Computed values

NaNiO2 (space group C2/c) / HSE06 / calculated smallest direct gap 1.97 eV
Ni₂MnGeO₆ (space group R3, no. 146) / r²SCAN+U / calculated smallest direct gap 2.76 eV
FeWO₃F₃ (space group R3, no. 146) / r2SCAN / calculated smallest direct gap 2.29 eV
Si2B11P (space group Cmc21) / HSE06 / calculated smallest direct gap 3.45 eV
SiO₂ (silicon(IV) oxide) (space group Ia-3d, no. 230) / r²SCAN0 / calculated smallest direct gap 8.71 eV / ρ_calc 1.96 g cm⁻³ / energy above the lowest-energy combination of other phases 19 meV per atom; vs measured: SiO2 (P42/mnm): optical gap = 8.75 eV (single crystal, 290 K, optical absorption threshold); SiO2 (phase not stated): density = 2.65 g/cm³ (crystalline)
CoFe₃O₆ (space group R3, no. 146) / HSE06 / calculated smallest direct gap 3.06 eV
Ni₂V₂O₇ (nickel(II) pyrovanadate) (space group C2/c, no. 15) / HSE06 / calculated smallest direct gap 3.88 eV / ρ_calc 3.77 g cm⁻³ / energy above the lowest-energy combination of other phases 10 meV per atom
BeB₂O₄ (space group Pc, no. 7) / HSE06 / calculated smallest direct gap 10.48 eV
CaTi₃O₆ (space group Ia-3, no. 206) / r2SCAN / calculated smallest direct gap 0.12 eV
CsAgFeCrV₂O₉ (space group P2₁/m, no. 11) / HSE06 / calculated smallest direct gap 2.98 eV
KMnFe₄O₈ (space group P2₁/c, no. 14) / r²SCAN+U / calculated smallest direct gap 1.44 eV
Cd2PF (space group I41/amd) / HSE06 / calculated smallest direct gap 2.03 eV
Ti₂NbO₅ (space group P-1, no. 2) / r²SCAN+U / calculated smallest direct gap 0.37 eV
ScTh₃P₂O₃N (space group Imm2, no. 44) / HSE06 / calculated smallest direct gap 1.15 eV
SrAg₃GaSe₄ (space group P1, no. 1) / r2SCAN / calculated smallest direct gap 0.70 eV
MoSi₂O₇ (space group C2, no. 5) / HSE06 / calculated smallest direct gap 5.44 eV
BiPuO₄ (space group R-3m, no. 166) / HSE06 / calculated smallest direct gap 2.03 eV / ρ_calc 10.85 g cm⁻³ / energy above the lowest-energy combination of other phases 80 meV per atom
LiFeSe₂ (space group P1, no. 1) / HSE06 / calculated smallest direct gap 1.90 eV
Gd6WO12 (space group R-3) / HSE06 / calculated smallest direct gap 4.46 eV
Zn4SiN4 (space group Pbca) / r2SCAN / calculated smallest direct gap 0.46 eV
Ti₂Si₂O₇ (space group C2/c, no. 15) / r²SCAN+U / calculated smallest direct gap 2.18 eV
ilmenite-type calcium metaplumbate / HSE06 / calculated smallest direct gap 3.04 eV / calculated E_g (with SOC) 2.82 eV
CuInSn₂SiN₄ (space group P2₁/c, no. 14) / r²SCAN+rVV10 / calculated smallest direct gap 1.28 eV
LaHfSbO₆ (space group P2₁/m, no. 11) / r²SCAN+rVV10 / calculated smallest direct gap 4.53 eV
InGa3As4 (space group P-43m) / HSE06 / calculated smallest direct gap 1.00 eV / calculated E_g (with SOC) 0.88 eV; vs measured: In0.25Ga0.75As (alloy, F-43m): band gap = 1.18 eV (film, strained on GaAs, optical measurement)
Tb₂Mn₂O₅ (space group Cm, no. 8) / HSE06 (remark: 4f levels left out) / calculated smallest direct gap 2.92 eV / calculated E_g (with SOC) 2.92 eV
SnGe2O5 (space group P-3) / r²SCAN+rVV10 / calculated smallest direct gap 1.59 eV
Na₃La₉Gd₄Ru₄I₂₀ (space group P1, no. 1) / HSE06 / calculated smallest direct gap 0.57 eV
NaRuO2F2 (space group P-421c) / HSE06 / calculated smallest direct gap 1.54 eV
K₇Ba₂Ta₃Se₁₅ (space group P2₁, no. 4) / HSE06 / calculated smallest direct gap 0.68 eV / calculated E_g (with SOC) 0.48 eV
BaZrF6 (space group Fm-3m) / HSE06 / calculated smallest direct gap 9.16 eV
GeTc₂O₆ (space group Pbcn, no. 60) / HSE06 / calculated smallest direct gap 2.68 eV / ρ_calc 6.57 g cm⁻³ / energy above the lowest-energy combination of other phases 40 meV per atom